We ran Boltzmann equation in the hybrid HSE06 on trigonal CuAgBaSiTe4 (P3_1, #144) (temperature: 300) and found that its orientationally averaged κph at room temperature from the BTE with HSE06 force constants is 0.56 W/mK, its smallest eigenvalue of κ_lat (HSE06, phonon BTE, T = 300 K) is 0.52 W/mK, its ratio of maximum to minimum directional lattice thermal conductivity at room temperature from the Boltzmann transport equation with HSE06 is 1.11, its average frequency-normalised phonon broadening at room temperature at the HSE06 level is 5.0 % and its relative coherence contribution to the lattice thermal conductivity at room temperature (HSE06) is 27 %.

We ran Meep, on r2SCAN+D4 with the gap of HSE06 on rhombohedral TiS2 (R-3m, #166) and found that its WGP ER (λ = 248 nm) is 39.1 dB and its wire-grid polarizer transmittance at 248 nm is 42 %.

We ran r2SCAN+rVV10, from the optical spectrum on cubic W2InO6 (Fm-3m, #225) and found that its free-carrier plasma frequency ωp is 4.92 eV.

We ran DFT-HSE06 on orthorhombic WTa2LuDyCaN6 (C222_1, #20) (remark: 4f levels left out) and found that its calculated minimum direct energy gap is 0.97 eV.

When orthorhombic Ga2TeSe2 (Imm2, #44) is calculated with HSE06+D3, the mean atomic volume is 25.6 Å^3/atom. Measurements on Ga2TeSe2 (I41md) find a volume of 28.26 Å³/atom (diffraction).

We ran DFT-r2SCAN on Cu2NiV2O8 (P21/c) and found that its magnetic moment is 0.00 μ_B/atom.

We ran r2SCAN+rVV10 on orthorhombic Mg3Tl2Te4 (Pnma, #62) and found that its ΔHf is -0.71 eV per atom.

We ran DFT-r2SCAN on orthorhombic MgCaSi4 (Immm, #71) and found that its incompressibility is 62 GPa.

We ran DD-r2SCANH with spin-orbit coupling on GaGeAsS (P-6m2) and found that its DD-r2SCANH minimum direct gap minus fundamental gap is 0.21 eV.

When orthorhombic AuKS (Cmcm, #63) is calculated with DFT-HSE06, the calculated E_gap is 2.99 eV.

We ran DFT-r2SCAN on orthorhombic Nb2BaO6 (Amm2, #38) and found that its calculated density is 5.38 g/cm3, its energy relative to the most stable decomposition products is 63 meV per atom and its cohesive energy is 6.61 eV per atom. In experiments on Nb2BaO6 (orthorhombic), the density is 5.44 g/cm³ (298 K).

We ran r2SCAN+rVV10 on the (001) surface of SrPb4Te5 (I4/m) and found that its surface energy per unit area is 0.34 J/m².

When orthorhombic Ta6BaO16 (Amm2, #38) is calculated with r2SCANh (remark: without LO-TO splitting), the maximum zone-center phonon frequency (no LO-TO splitting) is 908 cm^-1.

We ran DFT-r2SCAN on trigonal Sn2Sc6O(20-21) surface (P-3m1, #164) and found that its work function is 3.53 eV.

When orthorhombic BiKF4 (Pnma, #62) is calculated with DFT-r2SCAN, the calculated density is 5.98 g/cm3, the energy relative to the most stable decomposition products is -17 meV per atom and the cohesive energy is 3.90 eV per atom.

We ran DFT-r2SCAN on cubic AcNaCs2F6 (Fm-3m, #225) and found that its ΔHf is -3.52 eV per atom.

We ran r2SCAN+rVV10 on zinc-blende MgS and found that its Debye-averaged speed of sound is 3.48 km s⁻¹, its fastest elastic wave speed in any crystal direction is 7.04 km s⁻¹, its speed of the slowest acoustic mode in its slowest direction is 2.29 km s⁻¹, its polycrystalline acoustic impedance is 13.6 MRayl and its Cahill's glass limit of the phonon thermal conductivity at room temperature is 0.79 W/mK.

We ran r2SCAN+U on orthorhombic MoCs2O3 (Cmcm, #63) and found that its ΔHf is -1.82 eV per atom.

When hexagonal Sn2Rh3Si (P-62m, #189) is calculated with DFT-r2SCAN, the calculated density is 8.67 g/cm3, the energy relative to the most stable decomposition products is 143 meV per atom, the cohesive energy is 5.07 eV per atom and the D(EF) is 0.27 per eV per atom.

When CuTaS2 (R3m) is calculated with DFT-r2SCAN, the ΔHf is -0.90 eV per atom.

We ran strained cells' levels (r2SCAN, without spin-orbit coupling) on tetragonal InBP2 (I-42d, #122) (temperature: 300, bands: hse06, carriers: holes, doping: 19) and found that its deformation potential constant for holes is 2.4 eV.

We ran DFT-r2SCAN on AgBiP2Se6 (P312) and found that its incompressibility is 15 GPa.

We ran DFT-r2SCAN on rhombohedral IrKO2 (R-3m, #166) and found that its incompressibility is 135 GPa.

When monoclinic SnPd3O8 (Pm, #6) (temperature: 300) is calculated with DFT-r2SCAN, the largest eigenvalue of κ_lat (r2SCAN, phonon BTE, T = 300 K) is 104.62 W/mK, the isotopically pure average lattice thermal conductivity at room temperature (r2SCAN, BTE) is 51.66 W/mK, the four-phonon scattering fraction for heat-carrying modes at room temperature from the Boltzmann transport equation with r2SCAN is 4.3 %, the Λ50 at room temperature (phonon BTE, r2SCAN) is 99.0 nm, the a-axis lattice thermal conductivity at room temperature (r2SCAN, phonon BTE) is 7.34 W/mK and the b-axis lattice thermal conductivity at room temperature from the Boltzmann transport equation with r2SCAN is 104.62 W/mK.

We ran DFT-r2SCAN on the (100) surface of Cu2HgTiTe4 (P-42m) and found that its surface energy per unit area is 0.35 J/m².

When monoclinic Sn2TiCd9Na6O18 (C2, #5) is calculated with DFT-r2SCAN, the mean atomic volume is 12.5 Å^3/atom.

When orthorhombic SnHfS3(100) surface (Pnma, #62) is calculated with r2SCAN+rVV10, the surface energy per unit area is 0.33 J/m².

We ran r2SCAN+rVV10 on monoclinic AuAgSb2Te2(112) surface (Cc, #9) and found that its surface energy per unit area is 0.51 J/m².

We ran DFT-r2SCAN on orthorhombic Ti3Li2O6 (Fddd, #70) and found that its mean atomic volume is 9.4 Å^3/atom.

When Y2AsTe (R-3m) is calculated with r2SCAN+rVV10, the mean atomic volume is 26.6 Å^3/atom.

When tetragonal IrOs3Ba2B4 (P-4m2, #115) is calculated with DFT-r2SCAN (remark: the magnetic order is undecided), the magnetic moment is 0.00 μ_B/atom.

We ran DFT-r2SCAN on orthorhombic Th4N4S3 (Amm2, #38) and found that its incompressibility is 100 GPa.